Calculated properties

Ga4Sb3Bi in P-4m2 was studied in PBE, where its calculated band gap equals 0.00 eV.
B1 HfN was studied in CHGNet 0.3.0 (machine-learned potential) (remark: without LO-TO splitting), where its highest zone-center phonon frequency equals 220 cm⁻¹.
ordered PbSe0.2Te0.8 in R-3m (uniaxial [11-20] strain of -3%) was studied in MACE-MPA-0 (machine-learned potential), where its energy relative to the unstrained cell equals 4.099 meV/atom and its uniaxial stress, positive in tension equals -1.259 GPa.
In the lab, PdGe (Pnma) shows a volume of 15.75 Å³/atom (diffraction). Within PBE, PdGe in P63/mmc (B4-type starting model) is found to have a volume of 20.7 Å³ per atom.
Within PBEsol, CdHg2Te3 in P3m1 is found to have a formation energy of -0.22 eV per atom.
Within r²SCAN+D3(BJ), Zr5Al2C3 in R-3m is found to have a calculated band gap of 0.00 eV.
Within r2SCAN, GeSnSe4 in Imma (on the lattice of TiSnSe4) is found to have a mean distance to the nearest neighbour of 2.606 Å and a mean distance from the Ge site to its 6 nearest neighbours of 2.584 Å.
Within HSE06@PBE, Sn4Se5S3 in Cm (+4.5% uniaxial strain along [001], other dimensions held) is found to have a calculated smallest direct gap of 1.479 eV.
AlGaY2N4 in Pmm2 was studied in LDA, where its hole mass (harmonic mean over directions) equals 0.509 m_e.
NbAg in Cmmm was studied in PBE, where its density of states within about 0.2 eV of the Fermi level equals 0.772 states/eV per atom and its mean Fermi velocity equals 5.344 10⁵ m/s.
In experiments on unstrained PtS2 (P-3m1), the band gap is 0.95 eV. Within LDA (VWN), PtS2 in P-3m1 (-1% equibiaxial strain in (0001)) is found to have a calculated band gap of 0.00 eV.
Within PBEsol, YGa2Al3N6 in P3m1 (+3% biaxial strain in the (11-20) plane, other dimensions held) is found to have a hole mass (harmonic mean over directions) of 0.498 m_e.
B2 TiRu was studied in PET-OMat-S (machine-learned potential), where its longitudinal speed of sound in a polycrystal equals 6.443 km/s, its transverse speed of sound in a polycrystal equals 3.583 km/s and its elastic Debye temperature equals 485.8 K.
tetragonal WSi2 in I4/mmm was studied in PBE, where its density of states within about 0.2 eV of the Fermi level equals 0.088 states/eV per atom.
Au3RbSe2 in P-3m1 was studied in GW (G0W0@LDA), where its calculated smallest direct gap equals 2.756 eV.
Within PBE, AlBN2 in P-4m2 (-1% equibiaxial strain in (100)) is found to have an energy relative to the unstrained cell of 3.505 meV/atom and a mean in-plane stress, positive in tension of -6.692 GPa.
LuPrSn6 in P4/mmm (+1.6% biaxial strain in the (001) plane) was studied in PBE, where its lattice constant a equals 4.819 Å, its lattice constant c equals 9.181 Å, its density equals 8.008 g/cm³, its mean distance to the nearest neighbour equals 3.308 Å, its shortest distance from Sn to its first shell of neighbours equals 3.288 Å and its longest distance from Sn to its first shell of neighbours equals 3.407 Å.
BPS4 in I222 (+3.6% equibiaxial strain in (001), other strain components zero) was studied in PBEsol+D3, where its energy relative to the unstrained cell equals 15.77 meV/atom and its mean in-plane stress, positive in tension equals 3.307 GPa.
Within SCAN, a 2D slab of MoW2Se6 (in the unit cell of W2MoS6) is found to have a calculated band gap of 1.55 eV.
ordered Sn0.5Ge3.5Pb3 in C2 was studied in PET-OMat-S (machine-learned potential), where its volume equals 32.9 Å³ per atom.
Within LAK, Al2In4N3Sb3 in P3m1 is found to have a density of states within about 0.4 eV of the Fermi level of 0.156 states/eV per atom.
Zr6CN5 in C2/m (+1.5% equibiaxial strain in (010)) was studied in PBE, where its longest distance from C to its first shell of neighbours equals 2.322 Å and its strain normal to the (010) plane equals -0.577 %.
GaAl2P3 in Cmc21 (Cmc21 order with 56% unlike pairs) was studied in PBE, where its energy relative to the Cm order equals 0.589 meV/atom.
ordered Si0.75Ge0.25O2 in C2 was studied in PBEsol, where its lattice constant a equals 7.080 Å, its lattice constant b equals 7.072 Å, its lattice constant c equals 6.972 Å, its density equals 2.710 g/cm³, its mean distance to the nearest neighbour equals 1.644 Å and its β of the conventional cell equals 90.28 °.